Simulation summary

NiZn₂Al₆ in No. 189, (101̄0) slab, film 6.0 angstroms in thickness; HSE12s; N(E) within ~0.2 eV of EF: 0.291 states/eV per atom
LaYSeS in No. 160; DFT-LDA; N(E) within ~0.2 eV of EF: 0.413 states/eV per atom; average vF: 5.255 10⁵ m/s
ScMoO₂ in No. 166; vdW-DF-cx; theoretical E_gap: 0.00 eV
Ag₂Cu₃ in No. 139; PET-OMAD-S (machine-learned potential); compression modulus: 134 GPa
HfNb₂Sb in No. 63, (001) slab, film 7.1 angstroms in thickness; HISS (remark: doubtful: it includes the strain energy of another functional's geometry); surface energy per unit area: 2.11 J/m2
RbCoBiCl6 in P312, (11-20) surface, 13.4 Å film; r²SCAN; surface energy per unit area: 0.15 J/m2
Ba₄Ca₅ in No. 139, Y_{Ba} defect, 1 out of 12; r²SCAN; substitution energy: 0.72 eV
L12 TaIr₃ in No. 221, (311) slab, film 5.9 angstroms in thickness; r²SCAN; mean NN distance: 2.634 angstrom; slab thickness between the outermost nuclei: 4.443 angstrom; shortest nearest-neighbor distance: 2.584 angstrom
VSn₂ in No. 140, (100) slab, film 10.0 angstroms in thickness; HSE12s; WF: 4.61 eV
CoCu₃Sn₆ in No. 14; DFT-LDA; theoretical E_gap: 0.00 eV
Co₂TlSe₂ in No. 139, (101) slab, film 10.9 angstroms in thickness; HSE; magnetization M: 0.87 μB per atom
BaBiO₃ (barium bismuthate) in No. 2; r²SCAN; cell volume per atom: 16.6 Å3/atom [lab value: BaBiO3 (C2/m): volume 16.51 Å³/atom (diffraction)]